Simulation summary

When Ba4SrCa2 (R-3m) is calculated with LDA, the density of states within about 0.4 eV of the Fermi level is 1.464 states/eV per atom.
We ran vdW-DF-cx on SrZrSe₃ (No. 62) (remark: doubtful: it includes the strain energy of another functional's geometry) and found that its energy of formation is -1.8 eV per atom.
When Cu substituting for Ni in Ca₄Ni (No. 166) (1/7 substitution) is calculated with BEEF-vdW, the density of states within about 0.4 eV of the Fermi level is 0.757 states/eV per atom.
When a neutral Mn interstitial in MnPd5As (P4/mmm) (28-atom cell) is calculated with AM05, the density of states within about 0.4 eV of the Fermi level is 0.322 states/eV per atom, the spin polarisation near the Fermi level is 27.63 %, the net spin moment of the cell is 23.28 μB and the largest spin moment on one atom is 3.995 μB.
When a two-dimensional structure of CdCl2-type CdBr₂ (3 ML) is calculated with HSE06@PBE, the electron affinity is 3.9 eV.
In the lab, CaMgSi (Pnma) shows a band gap of 0.26 eV (photoemission). We ran LDA on CaMgSi (No. 129) and found that its computed band gap is 0.0 eV.
We ran HSE06 on EuCo₂P₂ (No. 139) and found that its net moment is 1.8 μB per atom.
When YFeAl₄ (001) (No. 51) (6.7 Å thick film) is calculated with PBEsol, the surface energy is 1.5 J/m².
When Sn substituting for Bi in K2ScBiTe4 (P2/m) (1 in 4) is calculated with r2SCAN+rVV10, the substitution energy is 0.4 eV.
When Pd substituting for Co in TiCoNiAl (No. 216) (1/8 substitution) is calculated with r2SCAN (remark: doubtful: a missing or small moment may come from starting with too little spin, or none), the density of states within about 0.4 eV of the Fermi level is 0.833 states/eV per atom.
We ran N12-SX on MgHg₄SeTe₄ (010) (No. 44) (9.1 Å thick film) (remark: doubtful: the cells may differ in a second way, such as a distortion that only some of them made, so their differences needn't come from the stated change) and found that its computed smallest direct gap is 1.239 eV.
We ran PET-MAD-S 1.6+D3(BJ) (machine-learned potential) on NaBaSrO₆At (No. 216) and found that its bulk modulus is 89 GPa.
When AgTaSe₃ (No. 63) is calculated with r2SCAN, the volume is 21 Å³ per atom.
We ran PBEsol on the (10-11) surface of ilmenite-type MgGeO3 (R-3) (4.1 Å film) and found that its surface energy is 1.2 J/m².
When the (10-10) surface of Y3NiZn2Al3 (P-62m) (6.0 Å film) is calculated with SevenNet-0 (machine-learned potential), the surface energy is 1.1 J/m².
We ran rev-vdW-DF2 on Sn₃Si₅Ge₈ (No. 160) and found that its energy of formation is 0.1 eV per atom.
We ran r2SCAN on a neutral Li-on-Ru antisite in Li₂MgRuO₄ (No. 10) (32 atoms per supercell) and found that its mean outward shift of the defect site's first shell of neighbours is 0.133 Å and its largest shift of a host atom is 0.179 Å.
We ran r2SCAN-L on CuNi₃O₄ (No. 69) and found that its density of states within about 0.4 eV of the Fermi level is 0.467 states/eV per atom.
When the (11-20) surface of Co2Ni7 (P-31m) (8.5 Å film) is calculated with HSE12, the computed band gap is 0.0 eV.
We ran PBEsol on VHfNbC3 (P3m1) and found that its bulk modulus is 292 GPa.
When CoCu₃Al₆ (11-20) (No. 156) (4.1 Å thick film) is calculated with WC, the work function is 4.4 eV.
When TiRuRhZn (110) (No. 216) (4.3 Å thick film) is calculated with HSE06, the density of states within about 0.2 eV of the Fermi level is 0.509 states/eV per atom.
We ran r2SCAN on HfPdCuIn (No. 216) and found that its lattice constant a is 6.454 Å, its density is 11.45 g/cm³, its mean distance to the nearest neighbour is 2.795 Å and its mean distance from Hf to its 8 nearest neighbours is 2.795 Å.
When Cs₂HfCl₄Br₂ (100) (No. 12) (12.7 Å thick film) is calculated with PBEsol, the surface energy is 0.1 J/m².
When Co substituting for Rh in Ba3CaRh2O9 (P-3m1) (1 in 4) is calculated with r2SCAN (remark: doubtful: the cell isn't fully relaxed), the density of states within about 0.4 eV of the Fermi level is 0.308 states/eV per atom, the spin polarisation near the Fermi level is -85.24 %, the net spin moment of the cell is 8 μB and the largest spin moment on one atom is 1.146 μB.
When Sn₂TiO₄ (No. 135) is calculated with r2SCAN+rVV10, the energy of formation is -2.3 eV per atom.
We ran HSE06 on In substituting for Sn in SnGe₃SeTe₃ (No. 6) (1/4 substitution) (remark: doubtful: it includes the strain energy of another functional's geometry) and found that its substitution energy is 0.0 eV.
We ran HSE06 on Na₃Tl₂Br₅ (100) (No. 12) (12.6 Å thick film) and found that its surface energy is 0.2 J/m².
When Fr₂TaOCl₅ (100) (No. 107) (10.6 Å thick film) is calculated with r2SCAN, the ionization potential is 7.0 eV.
When Mn₆Co₅Ni (001) (No. 71) (6.0 Å thick film) is calculated with HSE06, the work function is 4.0 eV.
We ran PBEsol on W₂Mo₂NbCrC₆ (No. 8) (remark: doubtful: it relaxed to a cell whose proportions differ from the given one's by over 8%) and found that its density of states within about 0.4 eV of the Fermi level is 0.344 states/eV per atom, its shear modulus (Hill average) is 231.6 GPa, its Young's modulus (Hill average) is 572.2 GPa, its highest zone-centre vibration of the computed cell is 674.0 cm⁻¹, its energy of mixing from WMoCrC3 and WMoNbC3 in the Amm2 structure is 5.249 meV/atom and its Poisson's ratio (Hill average) is 0.236.
When a neutral As vacancy (site 1 of 3) in Y6PAs5 (C2/m) (36-atom cell) is calculated with PBEsol, the density of states within about 0.4 eV of the Fermi level is 0.222 states/eV per atom.